Q: What does vdW-DF-C09 give for a sheet of Sb4S3Te3 (Cm) (1 layer) (remark: doubtful: it includes the strain energy of another functional's geometry)?
A: The formation enthalpy is -0.15 eV per atom.

Task: estimate the GGA-PBE result for TiRuGe (P4/nmm, tetragonal) (remark: doubtful: it includes the strain energy of another functional's geometry).
Answer: formation enthalpy -0.51 eV per atom

Task: estimate the PBE+D3(BJ) result for Ta substituting for Zr in ZrSnS2Te2 (P3m1) (1 in 4).
Answer: substitution energy 2.08 eV

Task: estimate the PBE0@PBE result for 2H-MoS₂ (P6₃/mmc, hexagonal) (under +2.4% of biaxial strain in the (0001) plane).
Answer: theoretical max. energy gap near EF 1.763 eV and theoretical energy separation between the highest filled and lowest empty states 1.763 eV

Q: What does LAK give for GaAl₂AsSb₂ (P3m1, trigonal)?
A: The directional harmonic mean hole mass ⟨1/mh*⟩⁻¹ is 0.157 m0.

Task: estimate the GGA-PBE result for Cd₃ZnHgSeTe₄ (C222, orthorhombic) (remark: doubtful: it relaxed to a cell whose proportions differ from the given one's by over 8%).
Answer: formation enthalpy -0.42 eV per atom

Task: estimate the GGA-PBEsol result for Ni₆GeSi (P4/mmm, tetragonal) (remark: doubtful).
Answer: DOS within ~0.4 eV of EF 0.527 states/eV per atom

Task: estimate the vdW-DF-cx result for a WMoGeSi₃(010) slab (Amm2, orthorhombic) (6.8 Å film) (remark: doubtful: it includes the strain energy of another functional's geometry).
Answer: surface energy γ 2.50 J/m^2

Q: What does PET-MAD-S 1.6 (machine-learned potential) give for Cd₈SeS₃Te₄ (P3m1, trigonal)?
A: The volume is 30.5 Å³/atom.

Q: What does r2SCAN+D3(BJ) give for Va(S)⁰ (site 8 of 8) in HfSn₃S₈ (Cm, monoclinic) (24-atom cell)?
A: The average outward displacement of the defect's nearest neighbors is 0.026 Å and the maximum host-atom displacement is 0.593 Å.

Task: estimate the GGA-PBEsol result for Sc₃InN₄ (R3̄m, rhombohedral).
Answer: theoretical smallest direct gap 1.587 eV

Q: What does PBE0 give for Fe(Ti) in BaPbTi₂O₆ (Imm2, orthorhombic) (12.5% Fe)?
A: The theoretical energy separation between the highest filled and lowest empty states is 1.866 eV, the total spin magnetic moment of the cell is 4 μB and the maximum spin magnetic moment on a single atom is 3.236 μB.

Q: What does GGA-PBE give for GeS (R3m, rhombohedral) (under -3% of biaxial strain in the (0001) plane)?
A: The cell length a is 3.684 Å and the c-axis lattice parameter is 10.62 Å.

Q: What does HSE give for the (001) surface of KH (Fm-3m) (11.2 Å film)?
A: The E_vac − E_VBM is 4.57 eV.

Task: estimate the r²SCAN result for ScAlN₂ (P4/mmm, tetragonal).
Answer: theoretical max. energy gap near EF 1.130 eV and theoretical energy separation between the highest filled and lowest empty states 1.130 eV

Task: estimate the AM05 result for a neutral Cu interstitial in Hf2ZrTiO8 (Pmm2) (24-atom cell, from the pure elements) (remark: doubtful: it includes the strain energy of another functional's geometry).
Answer: defect formation energy 2.96 eV

Task: estimate the rev-vdW-DF2 result for Ti(Sb) (site 1 of 2) in GeSb₂S₄ (R3m, rhombohedral) (1 in 8).
Answer: cell length a 3.842 Å, c-axis lattice parameter 37.44 Å, ⟨d⟩ from the doped site to its 6 NNs 2.502 Å and lattice volume change on a per-atom basis -1.731 %

Task: estimate the HSE06@PBE result for Va(Pb)⁰ in matlockite (PbFCl) (24-atom cell) (remark: doubtful).
Answer: theoretical energy separation between the highest filled and lowest empty states 1.146 eV

Task: estimate the rigid-ion Morse (force field) result for a MgZnO₂(001) slab (I4₁/amd, tetragonal) (4.3 Å film).
Answer: surface energy γ 1.05 J/m^2

Q: What does GGA-PBE give for a neutral C vacancy (3-fold site) in TaSi3C2Ge2 (Pm) (32-atom cell)?
A: The average outward displacement of the defect's nearest neighbors is -0.006 Å and the maximum host-atom displacement is 0.194 Å.

Task: estimate the GGA-PBEsol result for Cl(I) in Th₂SbO₂I (P4mm, tetragonal) (1 in 4).
Answer: cell length a 4.112 Å, c-axis lattice parameter 7.467 Å, ⟨d⟩ from the doped site to its 13 NNs 3.344 Å and lattice volume change on a per-atom basis -1.673 %

Task: estimate the SevenNet-l3i5 (machine-learned potential) result for YCoNi₃B (C222, orthorhombic).
Answer: aggregate shear-wave velocity VS 2.858 km/s and Debye temperature ΘD from the average sound velocity 412.4 K

Q: What does PBE+D3(BJ) give for YOI (P4/nmm)?
A: The formation enthalpy is -2.96 eV per atom.

Task: estimate the r²SCAN result for FeB-type TiSi (Pnma).
Answer: formation enthalpy -0.80 eV per atom
Experiment gives it a formation enthalpy of -145 kJ/mol (direct reaction calorimetry).

Task: estimate the GGA-PBEsol result for Sb(Ge) in ZnGeN₂ (R3m, rhombohedral) (1 in 7) (remark: doubtful: the moment doesn't fit the electron count, so bands are partly filled on this k-mesh).
Answer: total spin magnetic moment of the cell 0.896 μB and maximum spin magnetic moment on a single atom 0.134 μB

Q: What does SevenNet-0 (machine-learned potential) give for CoCu₃ (Pm3̄m, cubic)?
A: The volume is 11.8 Å³/atom.

Task: estimate the GGA-PBEsol result for N(O) in HfZrO₄ (I4₁/a, tetragonal) (12.5% N).
Answer: total spin magnetic moment of the cell 1 μB and maximum spin magnetic moment on a single atom 0.608 μB

Q: What does r2SCAN+D3(BJ) give for the (001) surface of PbGe5 (C2/m) (9.8 Å film)?
A: The DOS within ~0.2 eV of EF is 0.301 states/eV per atom.

Q: What does PET-MAD-S 1.6+D3(BJ) (machine-learned potential) give for CsRb4Ca2As3 (I4/mmm)?
A: The formation enthalpy is -0.74 eV per atom.

Q: What does r²SCAN give for Va(Se)⁰ in a sheet of HfSSe (36-atom cell, from the pure elements)?
A: The defect formation energy is 3.64 eV.

Q: What does GGA-PBE give for the (110) surface of rutile GeO2 (P42/mnm) (9.4 Å film)?
A: The E_vac − E_VBM is 7.60 eV.

Task: estimate the GGA-PBE result for TaTe₄ (P4/mcc, tetragonal).
Answer: cell length a 6.614 Å, c-axis lattice parameter 6.911 Å, mass per unit volume 7.594 g/cm^3, mean NN distance 2.894 Å and minimum atomic pair distance r_min 2.894 Å
Experimentally, TaTe4 (P4/mcc) has a = 6.51, c = 6.81 Å (powder X-ray diffraction).